First-principles data

LaHoSeS<sub>2</sub> (Pnma); PBE (remark: 4f moments left out); total magnetic moment per atom 0.00 μB per atom
CsGaTe<sub>2</sub> (Immm); r²SCAN; average volume per atom 43.5 Å³/atom; vs experiment: CsGaTe2 (C2/c): volume = 38.40 Å³/atom (diffraction)
ThCo3B2 (P6/mmm); r²SCAN; total magnetic moment per atom 0.00 μB per atom
TcO(SO<sub>4</sub>) (Cmc2<sub>1</sub>); r²SCAN; average volume per atom 13.5 Å³/atom
Ti2V3C3N2 (I4/mmm); r²SCAN; enthalpy of formation -1.08 eV atom⁻¹
Rb<sub>4</sub>PdC<sub>16</sub>Cl<sub>6</sub> (Cm); r²SCAN+rVV10; ρ 2.86 g/cm^3; formation energy with respect to competing phases 31 meV/atom; cohesive energy per atom 5.89 eV atom⁻¹
Fe<sub>2</sub>Co<sub>2</sub>N (P4/mmm); PBE; total magnetic moment per atom 1.57 μB per atom
Ca4Rh7As6 (Im-3m); PBE; ρ 7.46 g/cm^3; formation energy with respect to competing phases -61 meV/atom; cohesive energy per atom 4.68 eV atom⁻¹; density of states at the Fermi energy 0.39 per eV per atom
RbCaYF<sub>6</sub> (F-43m); r²SCAN; ρ 3.17 g/cm^3; formation energy with respect to competing phases 76 meV/atom; cohesive energy per atom 5.37 eV atom⁻¹
MgZr<sub>3</sub>Sb<sub>5</sub> (P6<sub>3</sub>/mcm); the learned potential PET-MAD, at its own relaxed structure and not DFT's; volume after relaxation with a machine learning potential 23.35 Å³/atom; MLFF-predicted E<sub>form</sub> after MLFF relaxation -0.466 eV atom⁻¹; ML-potential decomposition energy (negative if stable, all structures relaxed with the same potential) 210 meV/atom
SrCuSb<sub>2</sub> (P4/nmm); r²SCAN; enthalpy of formation -0.59 eV atom⁻¹
Fe<sub>2</sub>AlSi (Fm-3m); r²SCAN (remark: the magnetic order is undecided); maximum magnetic moment on an individual atom 0.20 Bohr magnetons; spontaneous magnetization 0.10 T; abs(P(E<sub>F</sub>)) 54 %; magnetic energy difference ΔE = E<sub>other</sub> − E<sub>FM</sub> (lowest-energy other order) 3 meV per magnetic atom
BeHfSe (R-3m), no spin; r²SCAN; enthalpy of formation -0.76 eV atom⁻¹
KTlS<sub>2</sub> (I4/mcm); an optimally tuned hybrid (PBE-based); tuned short-range Fock exchange fraction α 25.2 %; Wannier spread Ω of the orbital used for tuning 2.02 Å²
MgAl2S4 (Pc); r²SCAN+rVV10; enthalpy of formation -1.39 eV atom⁻¹
Ce<sub>2</sub>B<sub>7</sub>C (P4bm); PBE; enthalpy of formation -0.50 eV atom⁻¹
eskolaite (chromia); HSE06; E<sub>g</sub>^HSE06 4.52 eV; vs experiment: band gap = 3.3 eV (crystalline)
La3Au3As4 (I-43d); HSE06; computed smallest direct gap 1.32 eV
LiCuMnTe2 (Fdd2); r²SCAN; average volume per atom 25.2 Å³/atom
PbSn<sub>4</sub>Te<sub>5</sub> (I4/mmm); r²SCAN+rVV10; total magnetic moment per atom 0.00 μB per atom
zirconium tritelluride (P2<sub>1</sub>/m); vdW-DF-cx; average volume per atom 28.3 Å³/atom; vs experiment: volume = 28.95 Å³/atom (293 K, diffraction)
KNa<sub>4</sub>Au (I4/mcm); r²SCAN; total magnetic moment per atom 0.00 μB per atom
ScZrRh<sub>6</sub>Be (F-43m); r²SCAN; bulk modulus 206 GPa
Ca3BeTiN4 (C2); r²SCAN; enthalpy of formation -1.33 eV atom⁻¹